CoPd (space group Pmmn, #59) | PBEsol | mean atomic volume: 13 Å3/atom
Hf₂O₈SiTi (space group I4̄m2, #119) | HSEsol | calculated band gap Eg: 5.5 eV
AgCl₆Cs₂Y (space group Fm3̄m, #225) | WC | calculated band gap Eg: 4.0 eV
K2SnCl6 (space group Fm-3m), at 1 GPa | PBEsol | calculated band gap Eg: 2.2 eV
CsI₆PtRb (space group F4̄3m, #216), -1.6% equibiaxial strain in (111) | CHGNet 0.3.0 (machine-learned potential) | mean atomic volume: 43 Å3/atom
GaN, nanosheet | PBE | hole effective mass (harmonic mean over directions): 1.238 m_0
PAsO4 (space group Pnma) | PET-MAD-S 1.6+D3(BJ) (machine-learned potential) | mean atomic volume: 12 Å3/atom; vs measured: volume 12.71 Å³/atom (diffraction)
S₂W, nanosheet, ε_biax = -0.8% in plane | PBE | strain energy per atom: 2.269 meV per atom | avg. in-plane σ2D (tension > 0): -1.462 N/m
Ga3V3N8 (space group Pm), +3% uniaxial strain along [001] | HSE06 | calculated band gap Eg: 1.5 eV
ordered In₀.₂₅Ga₀.₇₅Sb (space group P3m1, #156), -1.5% equibiaxial strain in (0001) | PBEsol | strain energy per atom: 4.641 meV per atom | mean biaxial stress (tension positive): -1.673 GPa
Co₂Ir (space group I4/mmm, #139), at 10 GPa | PBEsol | mean density of states in a window of roughly ±0.4 eV centred on EF: 1.317 states/eV per atom | largest on-site spin moment: 1.389 Bohr magnetons
SSn (space group Fm3̄m, #225), at the lattice parameters of SnSe | PBE | bulk modulus B0: 33 GPa; vs measured: SSn (Pnma): bulk modulus 36.6 GPa (synchrotron powder XRD under pressure)
MoReS₃Se (space group P3m1, #156) | LDA (remark: doubtful: it includes the strain energy of another functional's geometry) | ΔEf: -0.7 eV atom⁻¹
GaB3N2P2 (space group Imm2), +1.6% biaxial strain in the (010) plane | LDA | strain energy per atom: 6.856 meV per atom | mean biaxial stress (tension positive): 4.887 GPa
BaCaHf2O6 (space group P4/mmm) | PBE | G_VRH: 91.26 GPa | aggregate Young's modulus Y (VRH): 230.4 GPa | elastic stiffness c11: 328.4 GPa | elastic stiffness c12: 82.97 GPa | elastic stiffness c13: 75.60 GPa
MgHgSe2 (space group P3m1) | vdW-DF2 | bulk modulus B0: 38 GPa